DFT results

## BaSrTi2O6 (space group R3m)
HSEsol results
calculated minimum direct band gap: 3.453 eV
observed: BaSrTi2O6 (alloy, Pm-3m): smallest direct gap = 3.96 eV (film, optical transmittance)

## MgSnAs2 (space group I-42d), on the lattice of MgGeAs2
r²SCAN results
calculated minimum direct band gap: 1.373 eV

## WO3 (space group P-421m), +1% uniaxial strain along [110]
GGA-PBEsol results
calculated minimum direct band gap: 1.291 eV
observed: unstrained WO3 (P21/c): smallest direct gap = 3.5 eV (direct optical gap, photoelectrochemical)

## ordered Mg0.2Zn0.8O (space group R-3m)
r²SCAN results
calculated minimum direct band gap: 2.039 eV
observed: Mg0.2Zn0.8O (alloy, Fm-3m): smallest direct gap = 4.73 eV (film, abstract says band gap)

## 6H-SiC, +4.5% biaxial strain in the (0001) plane
HSE06@PBE results
calculated minimum direct band gap: 3.991 eV
observed: unstrained SiC (cubic, F-43m): smallest direct gap = 6.0 eV (300 K)

## In2GaAl3P6 (space group Cm), on the lattice of In2GaAl3As6
HSE06@PBE results
calculated minimum direct band gap: 1.519 eV

## zinc-blende BeS, -2% uniaxial strain along [001]
PBE0@PBE results
calculated minimum direct band gap: 7.477 eV

## ordered In0.75Al0.25P (space group Amm2)
GGA-PBE results
calculated minimum direct band gap: 0.930 eV
observed: In0.75Al0.25P (alloy, P63mc): band gap = 2.05 eV (nanostructure, 300 K, cathodoluminescence)